HSE06@PBE predicts that hexagonal gallium nitride (under biaxial strain of -2% in the (0001) plane) has a theoretical lowest direct band-gap energy E_dir of 3.304 eV. Experimentally, unstrained GaN (P63mc) has a band gap of 3.45 eV (298 K, direct).
r²SCAN predicts that NbMoRuC in P-6m2, hexagonal has a ΔHf of -0.20 eV/atom.
GGA-PBEsol predicts that zinc-blende cadmium sulfide has a volume per atom of 24.6 Å³/atom. When CdS (F-43m) is measured, the volume is 24.81 Å³/atom (diffraction).
GGA-PBE gives ordered Sc0.5In0.5N in P4/mmm, tetragonal an effective mass of electrons of 0.10 mₑ.
r²SCAN gives AlTiC2 in R-3m, rhombohedral a resistivity ρ at 300 K of 14.4 μΩ-cm.
GGA-PBEsol gives cubic sodium sulfide (at a pressure of 6 GPa) a Poisson's ratio νH in the Hill approximation of 0.331, a longitudinal sound speed in the polycrystalline material of 6.093 km/s, a polycrystalline transverse sound velocity of 3.060 km/s and a Debye temperature derived from elastic moduli of 377.4 K.
GGA-PBE gives HfNbC2 in P4/mmm, tetragonal (remark: without LO-TO splitting) a top zone-centre optical mode of 622 cm-1.
PBE+D3 predicts that Ge2SiC in P-4m2, tetragonal (under uniaxial strain of -2% in the [001] direction) has a density of states within about 0.2 eV of the Fermi energy of 0.042 states/eV per atom, a strain energy of 3.443 meV per atom and a uniaxial stress (+ tensile, − compressive) of -3.284 GPa.
PET-OMAD-S (machine-learned potential) predicts that chalcopyrite LiGaTe2 in I-42d (at 2 GPa) has an incompressibility of 38 GPa.
GGA-PBEsol gives ScCu2 in I4/mmm a volume per atom of 14.5 Å³/atom.
GGA-PBEsol gives SiTi3N2 in Amm2 (remark: without LO-TO splitting) a top zone-centre optical mode of 688 cm-1.
PET-OMat-S (machine-learned potential) gives W5Nb3 in R32, rhombohedral a volume per atom of 17.3 Å³/atom.
GGA-PBEsol gives RuSi3O8 in Immm, orthorhombic (remark: not the ground state) a volume per atom of 8.5 Å³/atom.
GGA-PBEsol predicts that α-diplatinum silicide (under biaxial strain of +3% in the (001) plane) has a volume per atom of 15.3 Å³/atom. Experimentally, unstrained Pt2Si (I4/mmm) has a volume of 15.49 Å³/atom (diffraction).
r²SCAN gives TiMoAl2 in I4/mmm, tetragonal an ab-plane ρ × λ of 12.92 10⁻¹⁶ Ω m² and a ρ0λ along c of 8.367 10⁻¹⁶ Ω m².
MACE-MPA-0 (machine-learned potential) gives SrAl4 in I4/mmm a frequency of the lowest Γ-point optical mode (negative values denote imaginary frequencies) of 93.68 cm-1.
GGA-PBEsol predicts that rock-salt YS in Fm-3m has an elastic constant C44 of 25.00 GPa, a Poisson's ratio νH in the Hill approximation of 0.294, a longitudinal sound speed in the polycrystalline material of 5.872 km/s, a polycrystalline transverse sound velocity of 3.171 km/s and a Debye temperature derived from elastic moduli of 386.1 K. Experimentally, it has a C44 of 30 GPa, a Poisson's ratio of 0.284 (NaCl type, polycrystal), a longitudinal speed of sound of 5.79 km/s (from the elastic constants, on a single crystal), a transverse speed of sound of 3.18 km/s (from the elastic constants, on a single crystal) and a Debye temperature of 387 K (NaCl structure, from elastic constants).
HSE06@PBE predicts that GaAl3N4 in I-42m (-4.5% biaxial strain in the (100) plane) has a theoretical lowest direct band-gap energy E_dir of 4.423 eV. In the lab, Al0.75Ga0.25N (alloy, wurtzite, P63mc) shows a band gap of 5.25 eV (film, 300 K, deep-UV photoluminescence).
GGA-PBE gives ordered KBr0.25Cl0.75 in Pm-3m, cubic a mh* (harmonic average over directions) of 1.642 mₑ and an E_mix (ref. KCl and KBr, both Fm-3m) of 7.315 meV per atom.
PET-OMat-S (machine-learned potential) predicts that ScPt2Sn in Fm-3m has a frequency of the lowest Γ-point optical mode (negative values denote imaginary frequencies) of 14.60 cm-1.
GGA-PBEsol gives YGaN2 in P-4m2 (+1.5% biaxial strain in the (110) plane) a volume per atom of 14.6 Å³/atom.
PET-OMAD-S (machine-learned potential) predicts that alpha-Ti in P63/mmc has a volume per atom of 16.7 Å³/atom. When it is measured, the volume is 17.64 Å³/atom (diffraction).
LDA predicts that RuCuAl2 in P4/mmm has a volume per atom of 12.8 Å³/atom.
SCC-DFTB (tight binding) gives hexagonal diamond silicon a volume per atom of 20.4 Å³/atom. Experimentally, Si (Fd-3m) has a volume of 20.02 Å³/atom (300 K, diffraction).
vdW-DF predicts that 4H-Ag in P63/mmc has a density of states within about 0.2 eV of the Fermi energy of 0.275 states/eV per atom and a mean Fermi velocity ⟨vF⟩ of 14.23 10⁵ m/s.
r²SCAN gives HfMoVC2 in R3m an elastic constant C33 of 461.0 GPa, an elastic constant C44 of 120.4 GPa, a direction-averaged Drude plasma frequency of 3.915 eV, an in-plane Drude plasma frequency of 3.970 eV, a Drude plasma frequency for light polarized along c of 3.800 eV and a directionally averaged resistivity–mean free path product of 17.14 10⁻¹⁶ Ω m².
PET-OMAD-S (machine-learned potential) predicts that AlB2-type NbB2 in P6/mmm has an elastic constant C44 of 219.7 GPa, a highest zone-center phonon frequency of the computed cell of 764.1 cm-1, a Poisson's ratio νH in the Hill approximation of 0.207, a longitudinal sound speed in the polycrystalline material of 8.462 km/s, a polycrystalline transverse sound velocity of 5.145 km/s and a Debye temperature derived from elastic moduli of 810.2 K. Measurements on NbB2 (P6/mmm) find a Debye temperature of 606 K (calorimetric, low temperature, acoustic modes only convention, low-temperature heat capacity).
GGA-PBEsol predicts that TaRhCo2 in P4/mmm, tetragonal (remark: without LO-TO splitting) has a top zone-centre optical mode of 259 cm-1.
GLLB-SC predicts that LiInO2 (lithium indium oxide) in I41/amd, tetragonal (under biaxial strain of +2% in the (001) plane) (remark: doubtful) has a mh* (harmonic average over directions) of 1.375 mₑ.
PBEsol+D3(BJ) gives Mg2Si in Fm-3m (-2.25% biaxial strain in the (001) plane, other dimensions held) (remark: doubtful: the gap is so narrow that the bands may be crossed or inverted) a theoretical lowest direct band-gap energy E_dir of 2.139 eV. Measurements on unstrained Mg2Si (Fm-3m) find a smallest direct gap of 2.17 eV.
PET-MAD-S 1.6 (machine-learned potential) gives AlB2N2P in I-4m2, tetragonal (under uniaxial strain of -1.2% in the [100] direction) a volume per atom of 9.3 Å³/atom.
r²SCAN gives ordered NiGe0.5Si0.5 in Pmm2, orthorhombic a ΔHf of -0.25 eV/atom.